Simulation summary

We ran LDA on C14H24Pb2 (C2/m) (remark: doubtful) and found that its conduction-band effective mass is 1.31 m0. When CuSbS2 (R3m) is calculated with LDA, the conduction-band effective mass is 0.68 m0. We ran r²SCAN on Nb3Co2NiSi3 (P3m1) and found that its volume is 15 Å3/atom. We ran SevenNet-0 (machine-learned potential) on Ag2BeGeO4 (I-4) and found that its Voigt–Reuss–Hill shear modulus is 27.38 GPa, its Young's modulus E in the Hill approximation is 75.87 GPa, its elastic constant C11 is 161.4 GPa, its elastic constant C12 is 96.63 GPa, its elastic constant C13 is 93.41 GPa and its elastic constant C33 is 120.6 GPa. We ran PET-OMAD-S (machine-learned potential) on Pd2BaAsSb (I4/mmm) and found that its incompressibility is 82 GPa. We ran HSE06 on PtPdTi6 (Pm-3) and found that its volume is 16 Å3/atom. When Sc2Se2Te (Immm) (-1% biaxial strain in the (001) plane) is calculated with r²SCAN, the volume is 27 Å3/atom. When Mo2WS4Te2 (P3m1) is calculated with rev-vdW-DF2, the calculated bandgap is 0.0 eV. We ran HSE06+BSE on KCsH2I4 (I422) and found that its lowest direct exciton binding energy is 0.688 eV and its index of refraction n at a wavelength of 589 nm accounting for electron-hole attraction is 2.103. When ScY3O6 (R-3) (at 4 gigapascals) is calculated with HSE06, the relative change in volume ΔV/V0 is -2.400 %. We ran GFN1-xTB (tight binding) on W (Im-3m) (-1.5% uniaxial strain along [111]) and found that its volume is 17 Å3/atom. In the lab, unstrained W (Im-3m) shows a volume of 15.85 Å³/atom (298 K, diffraction). When Mg2GeO4 (I4/mmm) is calculated with HSE06, the formation enthalpy is -2.0 eV/atom.